InGa5N6 [Cm]
functional: DFT-PBE
lattice constant a: 12.12 Å
lattice constant b: 3.273 Å
lattice constant c: 7.797 Å
density: 6.090 g/cm³
mean distance to the nearest neighbour: 1.978 Å
β of the conventional cell: 105.1 °

NbCl4 (niobium tetrachloride) [C2/m], at 1 GPa
functional: PBE+D3(BJ)
volume: 23 Å³/atom
measured: NbCl4 (C2/m) at ambient pressure: volume = 24.57 Å³/atom (diffraction)

ordered ZnSe0.5Te0.5 [P-4m2], +2% uniaxial deformation along [110], cell otherwise fixed
functional: Stillinger-Weber (force field)
remark: without LO-TO splitting
highest zone-center phonon: 308 cm-1

zinc-blende cadmium telluride [F-43m], +2.4% biaxial (001) strain at constant perpendicular cell length
functional: PBE+D3(BJ)
energy relative to the unstrained cell: 10.57 meV/atom
mean in-plane stress, positive in tension: 1.913 GPa

BiSbSeTe2, ultrathin sheet, biaxially strained in plane by +2%
functional: rSCAN
hole mass (harmonic mean over directions): 0.595 m_e

InGaS2, sheet
functional: HSEsol
ionization potential: 6.9 eV

Cd6S3SeTe2 [P3m1], +2% biaxial strain parallel to (11-20)
functional: DFT (LDA)
lattice constant a: 4.299 Å
lattice constant c: 21.36 Å
density: 5.484 g/cm³
mean distance to the nearest neighbour: 2.578 Å
shortest distance from Se to its first shell of neighbours: 2.611 Å
longest distance from Se to its first shell of neighbours: 2.627 Å

InSbSTe2, ultrathin sheet, lattice fixed to that of BiSbSTe2
functional: DFT-HSE06
computed smallest direct gap: 1.494 eV

HfSSe, ultrathin sheet
functional: DFT-HSE06
computed band gap: 1.4 eV

K2CuSb [Cmcm], +2% biaxial (001) strain at constant perpendicular cell length
functional: DFT-r2SCAN
hole mass (harmonic mean over directions): 1.365 m_e
energy relative to the unstrained cell: 3.245 meV/atom
mean in-plane stress, positive in tension: 0.847 GPa

Sm2TiAlO6 [P4/mmm], at 1.5 GPa
functional: DFT-PBE
volume: 11 Å³/atom

CdGeO2Br2 [Pmm2]
functional: PBE+D3(BJ)
formation energy: -1.1 eV/atom

ordered HgSe0.25Te0.75 [P-43m], -3.6% uniaxial deformation along [111], cell otherwise fixed
functional: DFT-PBE
mean distance to the nearest neighbour: 2.757 Å
shortest distance from Se to its first shell of neighbours: 2.704 Å

monoclinic zirconium dioxide [P2_1/c], +1.2% shear deformation between [010] and [001]
functional: DFT-PBE
remark: doubtful: the differences between the cells may be largely numerical noise or rounding
electron effective mass: 1.65 m_e

MgZnIn4O8 [F-43m], -3% biaxial (001) strain at constant perpendicular cell length
functional: DFT-PBE
energy relative to the unstrained cell: 24.57 meV/atom
mean in-plane stress, positive in tension: -10.17 GPa

Ba2TiFeO6 [P4/mmm], on the lattice of Sr2TiFeO6
functional: DFT-PBE
magnetic moment: 0.3 μB/atom

ordered HgSe0.8Te0.2 [I-4m2], -3% uniaxial deformation along [001], cell otherwise fixed
functional: DFT-PBEsol
energy relative to the unstrained cell: 5.099 meV/atom
uniaxial stress, positive in tension: -1.800 GPa

MnCr2O4 (manganese chromite) [F-43m]
functional: DFT-PBEsol
computed band gap: 0.6 eV
measured: MnCr2O4 (Fd-3m): band gap = 2.5 eV (single crystal, 10 K, optical conductivity onset from reflectivity)

CsCl-type nickel monoaluminide, -3% biaxial (110) strain at constant perpendicular cell length
functional: DFT-PBEsol
density of states within about 0.2 eV of the Fermi level: 0.391 states/eV per atom
mean Fermi velocity: 7.259 10⁵ m/s
energy relative to the unstrained cell: 31.28 meV/atom
mean in-plane stress, positive in tension: -15.19 GPa

w-boron nitride
functional: DFT-PBE
lowest optical phonon at the zone centre (negative if imaginary): 474.2 cm⁻¹
mean electronic relative permittivity: 4.555
measured: BN (cubic, F-43m): electronic permittivity = 4.5 (300 K)

normal spinel magnesium aluminum oxide
functional: DFT (LDA)
remark: doubtful: it includes the strain energy of another functional's geometry
energy relative to the Imma structure: -44.03 meV/atom

BiSbTe3, ultrathin sheet
functional: HSE06@PBE
electron affinity: 4.1 eV

Sn3SSe2 [Immm], on the lattice of Ge3SSe2
functional: DFT-PBEsol
mean distance to the nearest neighbour: 2.714 Å
mean distance from the Sn site to its 6 nearest neighbours: 2.745 Å

Hf3Mo2WC3N3 [P31m], +2% biaxial strain parallel to (0001)
functional: DFT-PBEsol
volume: 11 Å³/atom